According to PBEsol, the (111) face of isoferroplatinum (FePt3) (6.7 Å thick film) (remark: not the ground state) has a work function φ of 5.47 eV. According to PBEsol, the (100) face of monoclinic tungsten diphosphide (14.8 Å thick film) has a work function φ of 4.66 eV. At the LDA level, the (010) face of NiPdSi2 [P2_1/m, no. 11] (10.1 Å thick film) shows a work function φ of 5.03 eV. At the LDA level, the (100) face of MoWNb [Fmm2, no. 42] (4.8 Å thick film) shows a work function φ of 3.55 eV. At the r2SCAN+SOC level, the (100) surface of WMo [C2/m] (8.9 Å film) shows a work function φ of 4.74 eV. According to PBE, the (10-10) face of MoTaN2 [P-3m1, no. 164] (10.0 Å thick film) has a work function φ of 4.20 eV. According to PBEsol, Fe substituting for W in a sheet of VWS2Se2 (25% Fe) (remark: doubtful) has a work function φ of 5.68 eV. At the PBE level, a nanosheet of CoFeCd2Br8 shows a work function φ of 5.61 eV. At the PBEsol level, the (11-20) face of TaHfC2 [R-3m, no. 166] (6.4 Å thick film) shows a work function φ of 3.83 eV. According to PBEsol, the (010) face of NbTaAsP [Imm2, no. 44] (8.5 Å thick film) has a work function φ of 4.68 eV. According to MS2, the (11-20) face of WC-type molybdenum monophosphide (9.6 Å thick film) has a work function φ of 4.58 eV. At the PBEsol level, the (001) face of NaCl-type lutetium monobismuthide (15.5 Å thick film) shows a work function φ of 4.06 eV. According to PBE, the (001) face of Ni4Fe3 [C2/m, no. 12] (11.6 Å thick film) has a work function φ of 4.58 eV. Experiment gives NiSi (Pnma) a work function of 4.7 eV. At the PBE level, the (010) face of orthorhombic nickel monosilicide [Pnma, no. 62] (8.4 Å thick film) shows a work function φ of 4.81 eV. Experiment gives ZrSi2 (Cmcm) a work function of 3.9 eV. According to r2SCAN, the (110) face of zirconium disilicide [Cmcm, no. 63] (7.1 Å thick film) has a work function φ of 3.03 eV. According to PBEsol, a (010) film of NbMn (about 11 Å thick ({110} on the underlying cubic axes), with Ti for the outermost Mn) has a work function φ of 4.73 eV. At the PBE level, the (001) face of NbTa2C3 [I4/mmm, no. 139] (20.0 Å thick film) shows a work function φ of 3.81 eV. At the PBEsol level, a neutral Te-on-Sb antisite (next to 6 Te) in a sheet of Bi2Sb2SeTe5 (20-atom cell) (remark: doubtful) shows a work function φ of 4.74 eV. According to PBE, the (001) surface of pyrite-type PtBi2 [Pa-3] (3.4 Å film) has a work function φ of 4.82 eV. When NbC (Fm-3m) is measured, the work function is 4.1 eV. According to RPBE, the (0001) face of columbium carbide [P6_3/mmc, no. 194] (4.4 Å thick film) has a work function φ of 3.38 eV. In experiments on the (111) surface of Ag (Fm-3m), the work function is 4.6 eV (single crystal, (111) face, UPS secondary electron cutoff). According to PBE, the (111) face of fcc metallic silver (9.6 Å thick film) has a work function φ of 4.50 eV. At the PBE level, a film, in (111) orientation, of Ir3Zr (roughly 9 Å in thickness, outermost Ir sites occupied by Ru) shows a work function φ of 4.44 eV. At the PBE level, the (110) surface of TaNi2 [I4/mmm] (4.5 Å film) shows a work function φ of 4.51 eV. According to PBEsol, the (11-20) face of InScN2 [R-3m, no. 166] (8.2 Å thick film) has a work function φ of 4.10 eV. At the r2SCAN level, a (0001) film of TaGe2 (about 9 Å thick, with W for the outermost Ta) shows a work function φ of 4.60 eV. According to r2SCAN, a (001) film of AuGa (about 9 Å thick, with Zn for the outermost Ga) has a work function φ of 4.19 eV. Measurements on Mo2C (phase not stated) find a work function of 4.74 eV. According to PBEsol, the (001) face of orthorhombic molybdenum hemicarbide (7.8 Å thick film) has a work function φ of 3.75 eV. According to PBEsol, the (010) face of PdPtSi2 [Pmc2_1, no. 26] (12.2 Å thick film) has a work function φ of 4.85 eV. At the r2SCAN level, the (100) surface of MoIrCuAl6 [I4mm] (6.0 Å film) shows a work function φ of 4.40 eV. At the RPBE level, the (110) face of B2 cobalt monoaluminide [Pm-3m, no. 221] (22.2 Å thick film) shows a work function φ of 4.77 eV. According to vdW-DF2, the (100) face of PtIrGeSi [Pmn2_1, no. 31] (5.4 Å thick film) has a work function φ of 4.77 eV. Measurements on Zr (P63/mmc) find a work function of 4 eV (polycrystal, preferred literature value). At the r2SCAN+rVV10 level, the (11-20) surface of alpha-Zr [P63/mmc] (9.6 Å film) shows a work function φ of 3.16 eV.